Benchmark for K2AgNbS4 (Fddd)

Volume
- lab: 27.62 Å³/atom (diffraction)
- calculated, SevenNet-l3i5 (machine-learned potential): 29.18 Å³/atom
- calculated, PET-MAD-S 1.6 (machine-learned potential): 27.87 Å³/atom
- calculated, r²SCAN+rVV10: 26.93 Å³/atom
- calculated, DFT-PBE: 29 Å³/atom
- calculated, DFT-r2SCAN: 27.97 Å³/atom
- calculated, revPBE: 31.04 Å³/atom